Simulation summary

| crystal | space group | case | functional | mean atomic volume [Å³ per atom] | observed |
|---|---|---|---|---|---|
| alpha-NaFeO2-type KBiS$_2$ | - | P2/m ordering, 50% unlike pairs | revPBE | 29 | KBiS2 (R-3m): volume 27.18 Å³/atom (293 K, diffraction) |
| CoPd | #187 | +1.5% uniaxial strain parallel to [0001] | MACE-MPA-0 (machine-learned potential) | 14 | - |
| Pb2SSe | P4/nmm | - | DFT-LDA | 27 | - |
| Ga2AlP2N | P3m1 | -1.5% biaxial strain in the (11-20) plane | DFT (PBEsol) | 17 | - |
| Ti2CuAl | Pmmm | - | MACE-MPA-0 (machine-learned potential) | 15 | - |
| TiC | #194 | +1% biaxial strain parallel to (10$\bar{1}$0) | DFT (PBEsol) | 12 | unstrained TiC (Fm-3m): volume 10.13 Å³/atom (diffraction) |
| Ag$_2$I$_3$ | #167 | external pressure of 2 GPa | GFN1-xTB (tight binding) | 31 | - |
| Mg$_2$CuZnO$_4$ | #123 | - | DFT (PBEsol) | 9 | - |
| CSi$_3$ | #115 | - | DFT (PBEsol) | 15 | - |
| ZrWSi | #189 | external pressure of 3 GPa | DFT (PBEsol) | 16 | - |
| CrHfN2 | P4/mmm | - | DFT (PBE) | 11 | - |
| HfSSe | #156 | - | PET-OMat-S+D3(BJ) (machine-learned potential) | 23 | - |
| MgAgCu | Imma | - | DFT-LDA | 16 | - |
| ScHfCo$_2$ | #225 | - | DFT (PBE) | 16 | - |
| PbCo$_2$TiO$_6$ | #146 | - | DFT (PBEsol) | 11 | - |
| tetragonal NiPtMn6N2 | #123 | ε_biax = +1.2% in the (001) plane | DFT-LDA | 10 | - |
| Zr$_5$CN$_4$ | #12 | +1% biaxial strain parallel to (100) | DFT (PBEsol) | 12 | - |
| NbCl$_5$ | #87 | - | r2SCAN+D3(BJ) | 26 | NbCl5 (C2/m): volume 26.88 Å³/atom (diffraction) |
| MgPt | #198 | - | DFT (PBEsol) | 16 | - |
| TiTaO$_4$ | #65 | - | DFT (PBE) | 11 | - |
| Al$_3$Sb$_2$As | #119 | - | PET-OMat-S (machine-learned potential) | 28 | - |
| Ti3P-type Ta$_3$Si | - | -1.6% uniaxial strain parallel to [001] | PET-OMAD-S (machine-learned potential) | 16 | - |
| MoCrBi4 | C2 | - | PET-OMat-S (machine-learned potential) | 27 | - |
| LaYO$_3$ | #12 | -3% biaxial strain parallel to (001) | SevenNet-0 (machine-learned potential) | 15 | - |
| TiWO4 | I-4m2 | -2.25% biaxial strain in the (001) plane | DFT (PBEsol) | 10 | - |
| GeC$_5$Si$_2$ | #8 | - | GFN1-xTB (tight binding) | 10 | - |
| VMoC$_2$ | #123 | - | DFT-LDA | 9 | - |
| Hf$_2$GeSiO$_8$ | #119 | - | DFT (PBEsol) | 11 | - |
| SrSnSi$_2$ | #123 | external pressure of 0.5 GPa | r2SCAN meta-GGA | 23 | - |
| chalcopyrite AgGaSe$_2$ | - | -0.8% uniaxial strain parallel to [100] | PET-OMat-S (machine-learned potential) | 26 | unstrained AgGaSe2 (I-42d): volume 24.26 Å³/atom (diffraction) |
| Sr$_2$HfSnO$_6$ | #12 | -1% biaxial strain parallel to (001) | MACE-MPA-0 (machine-learned potential) | 14 | - |
| Ba2HfPbO6 | P4/mmm | +1.2% uniaxial strain along [001] | PET-OMAD-S+D3(BJ) (machine-learned potential) | 15 | - |